{"compound": "GaMgLa", "space_group": "P-62m", "method": "r2SCAN+rVV10", "bulk modulus [GPa]": 54}
{"compound": "LiAlSe2 (lithium aluminum selenide)", "space_group": "Pna21", "method": "r2SCAN+rVV10", "bulk modulus [GPa]": 42}
{"compound": "NaK2Cl3", "space_group": "P-3m1", "method": "DFT (r2SCAN)", "bulk modulus [GPa]": 21}
{"compound": "Th2B2C3", "space_group": "C2/m", "method": "DFT (r2SCAN)", "bulk modulus [GPa]": 165}
{"compound": "B1 sodium fluoride", "experimental value": "bulk modulus = 48.2 GPa (single crystal, 300 K, from measured single-crystal elastic constants)", "method": "r2SCAN+rVV10", "bulk modulus [GPa]": 57}
{"compound": "Hf4ON", "space_group": "P21/c", "method": "DFT (r2SCAN)", "bulk modulus [GPa]": 187}
{"compound": "beta-Sn3Co", "method": "DFT (r2SCAN)", "bulk modulus [GPa]": 53}
{"compound": "MoTi4C5", "space_group": "R-3m", "method": "DFT (r2SCAN)", "bulk modulus [GPa]": 282}
{"compound": "MnRu3", "space_group": "P63/mmc", "system": "no spin", "method": "DFT (r2SCAN)", "bulk modulus [GPa]": 330}
{"compound": "MnRbF4", "space_group": "P21/c", "experimental value": "bulk modulus = 49 GPa (powder, 295 K, energy-dispersive X-ray diffraction under pressure)", "method": "r2SCAN+U", "bulk modulus [GPa]": 42}
{"compound": "TlKSe3", "space_group": "P21/c", "method": "DFT (r2SCAN)", "bulk modulus [GPa]": 17}
{"compound": "Ba2Cs2O3", "space_group": "P21/c", "method": "DFT (r2SCAN)", "bulk modulus [GPa]": 32}
{"compound": "AuSc3O6", "space_group": "P-1", "method": "DFT (r2SCAN)", "bulk modulus [GPa]": 181}
{"compound": "Bi5InHg2", "space_group": "Cm", "method": "r2SCAN+rVV10", "bulk modulus [GPa]": 38}
{"compound": "V3InO8", "space_group": "P1", "method": "r2SCAN+U", "bulk modulus [GPa]": 139}
{"compound": "AgAsO3", "space_group": "R-3", "method": "DFT (r2SCAN)", "bulk modulus [GPa]": 128}
{"compound": "FeCo3", "space_group": "Pm-3m", "method": "DFT (r2SCAN)", "bulk modulus [GPa]": 202}
{"compound": "NaAl(SO4)2", "space_group": "C2/m", "method": "r2SCAN+rVV10", "bulk modulus [GPa]": 58}
{"compound": "Cs2S3 (dicesium trisulfide)", "space_group": "Cmc21", "method": "DFT (r2SCAN)", "bulk modulus [GPa]": 13}
{"compound": "ZnSrGe2", "space_group": "Cmcm", "method": "DFT (r2SCAN)", "bulk modulus [GPa]": 58}
{"compound": "chalcopyrite SnBeAs2", "method": "DFT (r2SCAN)", "bulk modulus [GPa]": 68}
{"compound": "CaTi2SnO6", "space_group": "Pmc21", "method": "DFT (r2SCAN)", "bulk modulus [GPa]": 122}
{"compound": "Nb4Ba4O11", "space_group": "P4/mmm", "method": "DFT (r2SCAN)", "bulk modulus [GPa]": 162}
{"compound": "Zn12Pd3Mn", "space_group": "P4/mmm", "method": "DFT (r2SCAN)", "bulk modulus [GPa]": 120}